Simulation summary

Task: estimate the HSE06 with spin-orbit coupling result for tetragonal TlCuS (space group P4/nmm).
Answer: difference between the direct and fundamental band gaps (HSE06+SOC) 0.60 eV and spin–orbit lowering of the HSE06 gap Eg 0.13 eV

Q: What does PBEsol, harmonic give for CsNd2CuSe4 (space group Cmcm)?
A: The average force constant of the Cu atoms from DFT-PBEsol is 55 N/m.

Task: estimate the HSE06 result for PbSb2O6-type CaSb2O6 (space group P-31m).
Answer: computed smallest direct band-gap energy Eg,dir 5.12 eV

Task: estimate the r2SCAN result for Cs2CaSiTe4 (space group I-42m).
Answer: high-frequency dielectric constant ε∞ (r2SCAN) 5.05

Experiment gives BeO (P63mc) a linear thermal expansion coefficient of 9 10⁻⁶/K (average value).
Q: What does r2SCAN, fully quasi-harmonic give for beta-BeO?
A: The direction-averaged CLTE at 300 K (full QHA with r2SCAN) is 4.7 ×10⁻⁶ K⁻¹.

Task: estimate the a constant relaxation time in r2SCAN with spin-orbit coupling result for cubic Tl3VS4 (space group I-43m) (temperature: 600, doping: 21).
Answer: n-type Seebeck coefficient S (CRTA, n = 10²¹ cm⁻³, T = 600 K) -199 μV K⁻¹ and p-type Seebeck coefficient S (CRTA, p = 10²¹ cm⁻³, T = 600 K) 216 μV K⁻¹

Q: What does r2SCAN+rVV10 give for SrCaTi2O6 (space group Pmn21)?
A: The V/N is 11.5 Å³ per atom.

Q: What does r2SCANh give for trigonal Li2TcCl6 (space group P-31m)?
A: The computed smallest direct band-gap energy Eg,dir is 2.65 eV and the density is 2.92 g/cc.

In the lab, Nb2O5 (B, C2/c) shows a refractive index of 2.64 (at 632.8 nm).
Task: estimate the PBEsol, of the electrons alone, at long wavelengths result for monoclinic Nb2O5 (space group C2).
Answer: real part of the refractive index 2.410 and Δn 0.042

Experiment gives Sc2O2S (P63/mmc) a volume of 13.43 Å³/atom (diffraction).
Q: What does r2SCAN give for trigonal Sc2O2S (space group P-3m1)?
A: The V/N is 13.5 Å³ per atom.

Task: estimate the r2SCAN result for tetragonal Ni5InGe (space group P4/mmm).
Answer: V/N 12.8 Å³ per atom

Task: estimate the r2SCAN+rVV10 result for tetragonal InThI (space group P4/nmm).
Answer: density 8.63 g/cc, cohesive energy 4.13 eV atom⁻¹ and density of states at the Fermi level 0.472 per eV per atom

Q: What does r2SCAN give for monoclinic Sb2(AsO4)(PO4) (space group Pm)?
A: The clamped-ion dielectric permittivity ε(∞) is 3.57, the wavenumber of the lowest optical phonon at the Γ point is 43 1/cm and the highest Γ-point phonon frequency including LO–TO splitting is 1110 1/cm.

Q: What does r2SCAN give for monoclinic KAcZr2O6 (space group Cm)?
A: The ΔE vs. competing phases is -22 meV atom⁻¹.

Q: What does HSE06 give for monoclinic TlGeBrCl2 (space group Cm)?
A: The computed smallest direct band-gap energy Eg,dir is 1.56 eV and the computed Eg^SOC is 1.53 eV.

Task: estimate the r2SCAN+rVV10 result for Hg2MoO4·H2O (space group P1).
Answer: V/N 14.5 Å³ per atom